First-principles data

r2SCAN+rVV10 predicts that SrAgScTe3 [#62] has a mean atomic volume of 29.0 Å³ per atom.

r2SCAN gives Y2AgGa3 [#8] a mean atomic volume of 20.6 Å³ per atom.

r2SCAN predicts that LaPd2SnP [#129] has a mean atomic volume of 20.0 Å³ per atom.

r2SCAN predicts that HfZrAuZn [#38] has a mean atomic volume of 19.2 Å³ per atom.

r2SCAN gives La4RhAg3 [#123] a mean atomic volume of 26.4 Å³ per atom.

r2SCAN predicts that CaAuSi [#187] has a mean atomic volume of 21.8 Å³ per atom.

r2SCAN gives SrNiSn2Ge [#107] a mean atomic volume of 22.6 Å³ per atom.

r2SCAN+rVV10 gives Na2TlSbCl6 [R3] a mean atomic volume of 27.8 Å³ per atom.

r2SCAN predicts that MnZn8 [#139] has a mean atomic volume of 14.1 Å³ per atom.

r2SCAN gives Sr2In3Ga4Al [#115] a mean atomic volume of 24.1 Å³ per atom.

r2SCAN gives NdCoGa [Pnma] a mean atomic volume of 19.4 Å³ per atom.

r2SCAN predicts that K2CaSi2O5(CO3) [P6322] has a mean atomic volume of 14.1 Å³ per atom.

r2SCAN+rVV10 gives C8H12N6O7 [#4] a mean atomic volume of 9.2 Å³ per atom.

In experiments on GeO2 (P42/mnm), the volume is 9.20 Å³/atom (diffraction). r2SCAN predicts that GeO2 [C2] has a mean atomic volume of 16.9 Å³ per atom.

r2SCAN predicts that Ca2AuZn6 [#164] has a mean atomic volume of 18.4 Å³ per atom.

r2SCAN predicts that Zr5Co3 [#193] has a mean atomic volume of 17.9 Å³ per atom.

r2SCAN gives Sr2Ag [#12] a mean atomic volume of 39.9 Å³ per atom.

r2SCAN+rVV10 gives Pr2Y2BBr5 [#12] a mean atomic volume of 29.2 Å³ per atom.

r2SCAN predicts that Ba3Mn2S7 [#139] has a mean atomic volume of 23.7 Å³ per atom.

r2SCAN gives KNaReH9 [Pnma] a mean atomic volume of 10.3 Å³ per atom.

r2SCAN gives BaSrMg4 [#216] a mean atomic volume of 32.8 Å³ per atom.

r2SCAN gives ScHfCu2Ge2 [#156] a mean atomic volume of 16.1 Å³ per atom.

r2SCAN+rVV10 predicts that Pb4Te3I2 [C2/m] has a mean atomic volume of 37.7 Å³ per atom.

r2SCAN+U gives Sr3LaMn2Ti2O12 [R-3m] a mean atomic volume of 11.7 Å³ per atom.